DFT results

Calculations on monoclinic Ce(NH2)N [No. 4] (spin-unpolarized) with r²SCAN+rVV10 yield an atomic volume of 10 Å^3/atom.
Calculations on rhombohedral Rh3PbB2 (rhodium lead boride) [No. 166] with r²SCAN+rVV10 yield an atomic volume of 14 Å^3/atom.
With r²SCAN+rVV10, we obtain for PaC [Fm-3m] an atomic volume of 16 Å^3/atom.
Calculations on tetragonal NdBiOS2 [No. 129] with r2SCAN yield an atomic volume of 23 Å^3/atom.
Calculations on Rh5Ga4Ge [R-3m] with r2SCAN yield an atomic volume of 14 Å^3/atom.
With PBE, we obtain for tetragonal BaAg2As2 (barium silver arsenide) [No. 139] an atomic volume of 24 Å^3/atom. In experiments on it, the volume is 23.02 Å³/atom (295 K, diffraction).
Calculations on hexagonal Ni4SiP [No. 174] with r2SCAN yield an atomic volume of 11 Å^3/atom.
Calculations on tetragonal Pd3PaSe4 (palladium protactinium selenide) [No. 131] with r²SCAN+rVV10 yield an atomic volume of 21 Å^3/atom.
Calculations on tetragonal KCu4S3 (potassium copper sulfide) [No. 123] with r2SCAN yield an atomic volume of 17 Å^3/atom.
With r2SCAN, we obtain for orthorhombic TbNiAl2 intermetallic [No. 63] an atomic volume of 18 Å^3/atom.
With r²SCAN+rVV10, we obtain for trigonal potassium tetrasilicate [No. 147] an atomic volume of 16 Å^3/atom. Measurements on K2Si4O9 (P63/m) find a volume of 12.00 Å³/atom (diffraction).
Calculations on tetragonal titanium dioxide [No. 129] with r²SCAN+D4 yield an atomic volume of 10 Å^3/atom. In experiments on TiO2 (P42/mnm), the volume is 10.39 Å³/atom (300 K, diffraction).